TiSn2Si3O12 (P2) by r²SCAN → calculated Eg^dir 4.093 eV
ordered In0.5Ga0.5Te, 2D sheet by HSE06@PBE → calculated Eg^dir 2.071 eV
SrHfCO (R3m), -2.4% biaxial strain in the (0001) plane by HSE06@PBE → calculated Eg^dir 1.573 eV
ordered Hg0.5Zn0.5Br2, 2D sheet, keeping the HgZnCl4 lattice by HSE → calculated Eg^dir 3.091 eV
rock salt sodium bromide (Fm-3m), +4.5% biaxial strain parallel to (001) by GW (G₀W₀@PBE) → calculated Eg^dir 6.338 eV; vs expt.: unstrained NaBr (Fm-3m): band gap 7.1 eV
ordered Ge0.2Si0.8C (R3m) by r²SCAN → calculated Eg^dir 3.691 eV
rock-salt LiCl (Fm-3m), +1% biaxial strain in the (111) plane by HSE → calculated Eg^dir 7.691 eV; vs expt.: unstrained LiCl (rock salt, Fm-3m): band gap 9.4 eV (mostly low-temperature values)
wurtzite AlSb (P63mc) by HSE → calculated Eg^dir 1.480 eV; vs expt.: AlSb (phase not stated): smallest direct gap 2.3 eV (298 K, at zone centre)
ordered W0.5Mo0.5S2 (Pm), +1% biaxial strain parallel to (001), zero out-of-plane strain by GW (G₀W₀@PBE) → calculated Eg^dir 2.086 eV; vs expt.: unstrained W0.5Mo0.5S2 (alloy, 2H, P63/mmc): smallest direct gap 1.94 eV (80 K, reflectance spectroscopy)
As1 Ca1 I1 Mg1 (Pmm2), +3% biaxial strain parallel to (001) by GW (G₀W₀@PBE) → calculated Eg^dir 2.296 eV
Al2 La1 O6 Y1 (I-42m), +1.2% strain applied along the [110] axis by LDA → calculated Eg^dir 3.527 eV
In1 La3 N6 Sc2 (P3m1) by LDA → calculated Eg^dir 0.516 eV